Simulation summary

Q: What does SevenNet-l3i5 (machine-learned potential) give for Ag2AlInO4 in P-1, No. 2 (P-1 ordering)?
A: The volume is 13.3 Å³ per atom.

Q: What does PET-OMat-S (machine-learned potential) give for AlCoNi in Cm, No. 8?
A: The volume is 11.6 Å³ per atom.

Task: estimate the CHGNet 0.3.0 (machine-learned potential) result for cubic AsB.
Answer: volume 14.2 Å³ per atom
In the lab, it shows a volume of 13.63 Å³/atom (diffraction).

Q: What does DFT (PBEsol) give for W2Ir3Cu3 in P-4m2 (at 15 GPa)?
A: The volume is 12.9 Å³ per atom.

Task: estimate the PBE+D3(BJ) result for Cd2SeTe in R3m (-1% biaxial strain in the (0001) plane).
Answer: volume 31.6 Å³ per atom

Task: estimate the DFT (r2SCAN) result for Mg3Se4Zn in Pm-3m, No. 221.
Answer: volume 20.1 Å³ per atom

Task: estimate the WC result for NbSi4TaV2 in Pmmm, No. 47 (under an applied pressure of 8 GPa).
Answer: volume 13.6 Å³ per atom

Q: What does DFT (r2SCAN) give for cubic CdF2 (under an applied pressure of 4.5 GPa)?
A: The volume is 12.7 Å³ per atom.
Experimentally, CdF2 (Fm-3m) at ambient pressure has a volume of 13.03 Å³/atom (diffraction).

Q: What does DFT (r2SCAN) give for Ag2Ga2S3Se in P1, No. 1 (+2.4% (001) biaxial strain)?
A: The volume is 22.9 Å³ per atom.

Task: estimate the GFN1-xTB (tight binding) result for Pb6Se7Sn in I4/mmm, No. 139 (uniaxial strain ∥ [001]: +1%).
Answer: volume 25.7 Å³ per atom

Task: estimate the PET-OMat-S (machine-learned potential) result for Hf2Nb2TiC5 in I4mm (at 6 GPa).
Answer: volume 11.4 Å³ per atom

Q: What does DFT (PBE) give for Ag2AuIn in P-6m2, No. 187?
A: The volume is 19.5 Å³ per atom.